DFT results

Q: What does DFT-LDA give for V3GeN (Cmcm)?
A: The DOS near E_F (about ±0.2 eV) is 0.777 states/eV per atom.

Task: estimate the r2SCAN meta-GGA result for Cu2FeSnS4 (Fmm2).
Answer: atomic volume 19.8 Å³ per atom
Experimentally, Cu2FeSnS4 (P-42m) has a volume of 19.84 Å³/atom (diffraction).